- magnesium cadmium zinc sulfide (Mg2CdZnS4) (P4/mmm): r²SCAN+rVV10 cell volume per atom 17.9 Å3/atom
- GST124 (GeSb2Te4), ultrathin sheet, under an in-plane biaxial strain of +2%: rSCAN (remark: doubtful) E_vac − E_VBM 4.86 eV
- GeHfN2 (P4/mmm): PBEsol near-Fermi-level density of states (DOS, window half-width ≈ 0.4 eV) 0.280 states/eV per atom
- manganese iron telluride (MnFeTe2) (P-3m1), +1% (0001) biaxial strain, out-of-plane dimension fixed: PBEsol net magnetic moment μ 1.22 μB per atom
- intermetallic Au5Sn (R32): PBEsol density 17.09 g/cm3, average distance from each atom to its closest neighbor 2.894 angstrom, a 5.067 angstrom, length of lattice vector c 14.46 angstrom, ⟨d⟩ from the Sn site to its 12 NNs 2.939 angstrom [experiment: density 17.08 g/cm³ (ζ', hcp), a = 5.092, c = 14.333 Å (diffraction)]
- lithium orthotitanate (Li4TiO4) (Cmcm), -1% [001] uniaxial strain: PET-OMat-S+D3(BJ) (machine-learned potential) elastic strain energy 0.363 meV per atom, uniaxial stress (tension positive) -1.235 GPa
- GeO6Si2 (C2), [100], [010] shear strain component = +1.5%: HSE06@PBE theoretical E_g (direct) 6.670 eV
- ordered AlSe0.75S0.25 (P3m1), (0001) in-plane biaxial strain of -1%: PBEsol+D3 elastic strain energy 1.791 meV per atom, average in-plane normal stress (+ tensile, − compressive) -1.242 GPa
- cobalt nickel silicide (Co3Ni2Si10) (C2/m): MACE-MPA-0 (machine-learned potential) compression modulus 191 GPa
- vanadium cobalt nitride (VCo3N) (Pm-3m), (001) in-plane biaxial strain of +1%: RPBE net magnetic moment μ 0.98 μB per atom
- iridium platinum silicide (IrPt3Si4) (Pm), (010) in-plane biaxial strain of +2.4%: PBEsol near-Fermi-level density of states (DOS, window half-width ≈ 0.2 eV) 0.248 states/eV per atom
- lead strontium titanium oxide (PbSrTi2O6) (P4mm): PBE cell volume per atom 12.6 Å3/atom
- GaSc3O6 (R3): PBE0 theoretical E_g (direct) 7.023 eV
- anatase-type zirconium dioxide: PBE (remark: doubtful: it includes the strain energy of another functional's geometry) total energy relative to the CaF₂-type structure -67.05 meV per atom
- IrPt2NiSi4 (Pm), at 16 GPa: PBE near-Fermi-level density of states (DOS, window half-width ≈ 0.2 eV) 0.238 states/eV per atom
- Ge2O8SiZr (Imm2), 4 GPa: r²SCAN cell volume per atom 9.7 Å3/atom